When SiO2 (phase not stated) is measured, the electron affinity is 0.9 eV. At the DFT (PBE) level, the (001) surface of alpha-cristobalite SiO2 (space group P41212) (6.9 Å film) shows an electron affinity χ of 4.2 eV.
Experiment gives the (110) surface of GaP (F-43m) an electron affinity of 3.74 eV ((110) face, photoemission ionisation energy less the band gap). At the PBE+D4 level, the (110) surface plane of zincblende gallium(III) phosphide (9.6 Å slab) shows an electron affinity χ of 4.4 eV.